At the DFT (r2SCAN) level, Ni5Ta11O32 (space group Cmmm) shows an atomic volume of 11 A^3/atom.

At the DFT (r2SCAN) level, Ni4AuGa3 (space group Cmmm) shows an atomic volume of 12 A^3/atom.

At the DFT (r2SCAN) level, Ti2WReC4 (space group P-6m2) (NSP calculation) shows an atomic volume of 10 A^3/atom.

According to DFT (r2SCAN), Tm3Ru2 (space group I4/mmm) has an atomic volume of 21 A^3/atom.

According to r2SCAN+rVV10, Ba2Sr(O2)3 (space group I4/mmm) has an atomic volume of 16 A^3/atom.

At the r2SCAN+rVV10 level, Lu2Y2C3 (space group Cmmm) shows an atomic volume of 18 A^3/atom.

According to HSEsol, Cs12TiSn3Te12 (space group P1) has an atomic volume of 45 A^3/atom.

At the DFT (r2SCAN) level, W4ReB2P (space group I4/mcm) shows an atomic volume of 12 A^3/atom.

At the DFT (r2SCAN) level, Sr13La2Cu2Pd2Ti6O35 (space group Cm) shows an atomic volume of 13 A^3/atom.

According to DFT (r2SCAN), Sc35GeN32 (space group P4/mmm) has an atomic volume of 12 A^3/atom.

Measurements on Li2CdGeO4 (Pmn21) find a volume of 11.65 Å³/atom (diffraction). According to DFT (r2SCAN), Li2CdGeO4 (space group Pc) has an atomic volume of 12 A^3/atom.

Experimentally, Sr5Nb4O15 (P-3c1) has a volume of 13.30 Å³/atom (293 K, diffraction). At the DFT (r2SCAN) level, Sr5Nb4O15 (space group P-3c1) shows an atomic volume of 13 A^3/atom.

At the DFT (r2SCAN) level, NiPt6Zn2 (space group I4/mmm) shows an atomic volume of 14 A^3/atom.

According to DFT (r2SCAN), Co3RuPd2 (space group P4/mmm) has an atomic volume of 13 A^3/atom.

At the DFT (r2SCAN) level, Mo3NiPt2 (space group Pmmn) shows an atomic volume of 14 A^3/atom.

At the r2SCAN+U level, Li9Mo13O24 (space group C2/m) shows an atomic volume of 11 A^3/atom.

At the DFT (r2SCAN) level, Ca3Cd2As2Se2 (space group R-3m) shows an atomic volume of 25 A^3/atom.

At the DFT (r2SCAN) level, Zr3Cd2B4 (space group P-3m1) shows an atomic volume of 14 A^3/atom.

At the DFT (r2SCAN) level, Hf3AlBiN2 (space group P2/m) shows an atomic volume of 16 A^3/atom.

At the DFT (PBEsol) level, Ni2PtN (space group Cmcm) shows an atomic volume of 11 A^3/atom.

At the DFT (r2SCAN) level, Cu2NiO4 (space group C2/m) shows an atomic volume of 10 A^3/atom.

At the hybrid DFT (HSE06) level, Hf7Ge16SiO48 (space group P2) shows an atomic volume of 14 A^3/atom.

At the DFT (r2SCAN) level, CoSbTe (space group Pmn21) shows an atomic volume of 21 A^3/atom.

According to r2SCAN+rVV10, In8CAs7HS31 (space group P1) has an atomic volume of 25 A^3/atom.

According to DFT (r2SCAN), Nb3Ge2 (space group P4/mbm) has an atomic volume of 17 A^3/atom.

At the r2SCAN+rVV10 level, Bi3SbS6 (space group Pmc21) shows an atomic volume of 25 A^3/atom.

In the lab, NaTaO3 (Pnma) shows a volume of 11.74 Å³/atom (diffraction). According to r2SCAN+rVV10, tetragonal NaTaO3 has an atomic volume of 12 A^3/atom.

According to rev-vdW-DF2, InO(NO3) (space group P-1) has an atomic volume of 13 A^3/atom.

According to r2SCAN+rVV10, CaHf3N4 (space group Pmmm) has an atomic volume of 12 A^3/atom.

According to DFT (r2SCAN), ZrNb6Al5 (space group P6/mmm) has an atomic volume of 17 A^3/atom.

According to DFT (r2SCAN), Fe2OsIr (space group Fm-3m) has an atomic volume of 13 A^3/atom.

At the r2SCAN+rVV10 level, MgGeTa2Mo2O12 (space group Cmmm) shows an atomic volume of 11 A^3/atom.